Benchmark for CsGdHgSe3 (Cmcm)

Band gap
- calculated, rVV10: 1.12 eV
- calculated, PBE: 1.26 eV
- calculated, PBEsol: 1.35 eV
- calculated, BLYP: 1.13 eV
- calculated, r²SCAN: 1.85 eV
- calculated, PBE0: 3.02 eV
- calculated, LDA: 1.32 eV
- calculated, vdW-DF-cx: 1.33 eV
- calculated, B3LYP: 2.60 eV
- calculated, HSEsol: 2.32 eV
- calculated, r²SCANh, on the r²SCAN+rVV10 structure: 2.41 eV
- calculated, HSE06: 2.35 eV
- calculated, r²SCAN+rVV10: 1.85 eV
- calculated, PBEsol-1/2, on the r²SCAN+rVV10 structure: 2.28 eV
- experiment: 2.53 eV (orthorhombic, single crystal, (001) face)

Density
- calculated, r²SCAN+rVV10: 6.45 g/cm³
- experiment: 6.405 g/cm³ (orthorhombic, 153 K, calculated from X-ray cell)

Volume
- calculated, revPBE+D3: 30.94 Å³/atom
- calculated, revPBE: 35.12 Å³/atom
- calculated, HSEsol: 31.07 Å³/atom
- calculated, PBE: 33.28 Å³/atom
- calculated, BEEF-vdW: 34.16 Å³/atom
- calculated, LDA: 29.24 Å³/atom
- calculated, rev-vdW-DF2: 31.39 Å³/atom
- calculated, HSE06: 32.75 Å³/atom
- calculated, PBEsol: 30.81 Å³/atom
- calculated, B3LYP: 34.92 Å³/atom
- calculated, BLYP: 36.1 Å³/atom
- calculated, PBE0: 32.67 Å³/atom
- calculated, r²SCAN: 32.37 Å³/atom
- calculated, PBE+U: 33.39 Å³/atom
- experiment: 31.44 Å³/atom (153 K, diffraction)
- experiment: 30.58 Å³/atom (153 K, diffraction)